Hf₂TiCN₂ in P3m1, +1% (112̄0) biaxial strain
functional: GGA-PBE
computed band gap: 0.00 eV

ZnSnO₂ in I4mm
functional: SevenNet-0+D3(BJ) (machine-learned potential)
shear modulus (Hill average): 16.44 GPa
Young's modulus (Hill average): 46.33 GPa
elastic constant C11: 105.2 GPa
elastic constant C12: 103.6 GPa
elastic constant C13: 49.11 GPa
elastic constant C33: 151.9 GPa

InAlTe₃ in Cm
functional: GGA-PBE
density of states within about 0.2 eV of the Fermi level: 0.278 states/eV per atom

LaNiGa₂ in Cmmm, +2.4% uniaxial deformation along [010]
functional: r2SCAN meta-GGA
density of states within about 0.2 eV of the Fermi level: 0.625 states/eV per atom

LuAuH2F2 in R3m
functional: PET-MAD-S 1.6+D3(BJ) (machine-learned potential)
lowest optical phonon at the zone centre (negative if imaginary): -471.4 cm⁻¹

ScBAs₂ in Cm, +3% (001) biaxial strain
functional: GGA-PBE
longest distance from Sc to its first shell of neighbours: 3.550 Å

TiSi₃O₈ in R3̄m, biaxially strained by -2.25% in the (112̄0) plane, cell otherwise fixed
functional: MACE-MPA-0 (machine-learned potential)
energy relative to the unstrained cell: -17.87 meV/atom
mean in-plane stress, positive in tension: 1.138 GPa

tetragonal strontium hafnium oxide in I4/mcm
functional: MACE-MPA-0 (machine-learned potential)
energy relative to the Pm-3m structure: -28.39 meV/atom

O3-sodium cobalt oxide in R3̄m, -4.5% strain along [0001], no Poisson relaxation
functional: GGA-PBEsol
remark: doubtful
static dielectric constant: 10.5

B1 indium monophosphide
functional: SevenNet-l3i5 (machine-learned potential)
shear modulus (Hill average): 26.29 GPa
Young's modulus (Hill average): 70.66 GPa
elastic constant C11: 123.9 GPa
elastic constant C12: 50.99 GPa
elastic constant C44: 21.08 GPa
Poisson's ratio (Hill average): 0.344
experiment: InP (F-43m): shear modulus = 34.3 GPa (isotropic average of measured elastic constants), Young's modulus = 86 GPa, Poisson's ratio = 0.36

bismuth tellurium chloride in P6₃mc, biaxially strained by +2% in the (0001) plane, cell otherwise fixed
functional: revPBE+D3(BJ)
energy relative to the unstrained cell: 5.940 meV/atom
mean in-plane stress, positive in tension: 1.445 GPa

Mo₃CrN₄ in C2/m, +1% uniaxial deformation along [0001]
functional: PET-OMat-S (machine-learned potential)
volume: 9.7 Å³/atom